Simulation summary

* yttrium orthoniobate (Cmc21), on the lattice of LaNbO4: DFT-HSE06 computed band gap 4.47 eV; vs experimental value: unstrained YNbO4 (monoclinic fergusonite, C2/c): band gap 4.55 eV (powder, UV-vis diffuse reflectance)
* PtCu2Zn3 (P4/mmm), on the lattice of PtAu2Zn3: DFT-HSE06 computed band gap 0.00 eV
* Cd2Pb2SnS5 (R3m), on the lattice of Mg2Pb2SnS5: DFT-HSE06 computed band gap 0.88 eV
* Mo2Ga2C (P63/mmc): DFT-HSE06 computed band gap 0.00 eV; vs experimental value: band gap 0 eV (metallic, no gap)
* AgCuIn2SeSTe2 (P1): DFT-HSE06 computed band gap 0.91 eV
* Sn2Ge5Si (P3m1), -1.5% uniaxial strain along [0001]: HISS computed band gap 0.00 eV
* MgMo2O4 (Fd-3m), at 6 GPa: WC computed band gap 0.00 eV
* KAg2SbSe3S (Cm): AM05+SOC computed band gap 0.34 eV
* TaCu (Cmcm): DFT-PBEsol computed band gap 0.00 eV
* GeSi6C (P3m1): revTPSS computed band gap 0.00 eV
* CdZn4SeTe4 (R3m), +1.2% biaxial strain in the (10-10) plane: HISS computed band gap 1.49 eV
* MgHg2Te3 (Imm2), at 6 GPa: evGW0@r2SCAN computed band gap 1.57 eV
* SrPdO3 (P63mc): PBEsol+U computed band gap 1.37 eV
* Cd4SSe2Te (P-4m2): HISS+SOC computed band gap 1.48 eV
* Hg7Se6Te (R3m), at 1.5 GPa: MS-B86bl computed band gap 0.00 eV
* elemental fluorine (R-3m), at 3 GPa: r2SCAN+D3(BJ) (remark: doubtful) computed band gap 3.06 eV